When CsFeI4 (Pnma, No. 62) is calculated with r2SCAN+U+rVV10, the E_form is -0.8 eV/atom.
We ran r2SCAN on Mn2TiGa (Fm-3m, No. 225) and found that its E_form is -0.3 eV/atom.
When Mn4CoNi3As4 (P-43m, No. 215) is calculated with r2SCAN, the E_form is -0.4 eV/atom.
When ZnHfN (Pmma, No. 51) is calculated with r2SCAN, the E_form is -1.2 eV/atom.
We ran r2SCAN+rVV10 on Ti2SiS5 (P1, No. 1) and found that its E_form is -1.3 eV/atom.
Measurements on IrGe (Pnma) find a formation enthalpy of -66.21 kJ/mol (direct synthesis calorimetry). We ran r2SCAN on IrGe (P6_3/mmc, No. 194) and found that its E_form is -0.3 eV/atom.
When MgMnScO4 (P2/m, No. 10) is calculated with r2SCAN+U, the E_form is -3.0 eV/atom.
We ran r2SCAN+rVV10 on GaMoTe2 (Cmmm) and found that its E_form is 0.1 eV/atom.
We ran r2SCAN on Cu2ZnGe2 (P-3m1, No. 164) and found that its E_form is 0.2 eV/atom.
We ran r2SCAN+U on Sr2LaYFe2Al2O11 (P4/mmm, No. 123) and found that its E_form is -3.0 eV/atom.
We ran r2SCAN on SrNb2 (Fd-3m) and found that its E_form is 0.8 eV/atom.
We ran r2SCAN+rVV10 on CuTiTeO5 (Pmma, No. 51) and found that its E_form is -1.8 eV/atom.
We ran r2SCAN+rVV10 on ZnSnN2 (Pmc21) and found that its E_form is -0.2 eV/atom.
We ran r2SCAN on MnCo2ZnAl4 (R-3m, No. 166) and found that its E_form is -0.3 eV/atom.
We ran r2SCAN on Cs2XeF6 (Cmce, No. 64) and found that its E_form is -1.6 eV/atom.
When IrV2O5 (C2/c) is calculated with r2SCAN+U, the E_form is -1.9 eV/atom.
When ZrAsF (P-3m1, No. 164) is calculated with r2SCAN+rVV10, the E_form is -1.9 eV/atom.
When LiAgBeAl2S5 (P2_1, No. 4) is calculated with r2SCANh, the E_form is -1.2 eV/atom.
We ran r2SCAN on SrZnSb3 (P2_1/m, No. 11) (without spin polarization) and found that its E_form is -0.5 eV/atom.
When PdGaS3 (Pnnm, No. 58) is calculated with r2SCAN+rVV10, the E_form is -0.6 eV/atom.
We ran r2SCAN on Ba4IrO7 (C2, No. 5) and found that its E_form is -2.3 eV/atom.
When LaCoO3 (R-3c) is measured, the formation enthalpy is -1232 kJ/mol (powder, 298.15 K, acid solution calorimetry). When LaCoO3 (C2/c, No. 15) is calculated with HSE06, the E_form is -2.5 eV/atom.
We ran r2SCAN+rVV10 on MgSiO2(TeO3) (R-3, No. 148) and found that its E_form is -2.3 eV/atom.
When ScGeBO5 (P-1, No. 2) is calculated with r2SCAN, the E_form is -2.7 eV/atom.